Calculated properties

formula; space group; functional; remark; volume [Å³/atom]; expt.
Ni5Al3; Cmmm; PBE; -; 12; -
MnZn3; Pm-3m; LDA; "not the ground state; doubtful"; 12; volume = 14.38 Å³/atom (diffraction)